Calculated properties

Ti$_3$W$_3$C$_4$ [P3m1] by HSE06 → D(E) averaged from about 0.2 eV below to about 0.2 eV above E$_F$ 0.487 states/eV per atom
RbPbCl$_3$ [R$\bar{3}$c] by HSE06 → formation energy from the elements -1.6 eV/atom
C$_4$H$_8$N$_2$O$_4$ [C2/m], at 8 GPa by HSE06+D3 → calculated bandgap 4.5 eV
Zr$_2$I$_4$BrCl [Pm] by MS0 → calculated minimum direct band gap 0.556 eV
PtAgSn$_6$ [R$\bar{3}$] by r²SCAN → formation energy from the elements 0.0 eV/atom
B$_4$NAsSb$_2$ [P3m1] by PBEsol → formation energy from the elements 0.5 eV/atom
MgBi$_2$Te$_4$ [R$\bar{3}$m] by PET-MAD-S 1.6+D3(BJ) (machine-learned potential) → formation energy from the elements -0.5 eV/atom
MgZnSSe [Pm], +1.6% biaxial strain in the (001) plane, other dimensions held by PBEsol → wavenumber of the lowest-lying optical phonon at the Brillouin zone centre (negative if imaginary) 63.69 cm⁻¹, average ε$_∞$ 5.516, isotropically averaged refractive index n(λ → ∞) 2.349
InAlP$_2$ [P3m1], on the lattice of InAlAs2 by HSE06 → average electron effective mass 0.12 m0
InAlO$_3$ [R3c] by r²SCAN → formation energy from the elements -2.6 eV/atom
Ga$_2$Te$_2$ClBr [P1], P1 order by r2SCAN+D3(BJ) → formation energy from the elements -0.8 eV/atom
C$_{24}$H$_{16}$S$_2$ [P2$_1$/c] by r2SCAN+D3(BJ) (remark: doubtful: the cell isn't fully relaxed) → volume 10 A^3/atom; vs measured: volume 10.14 Å³/atom (293 K, diffraction)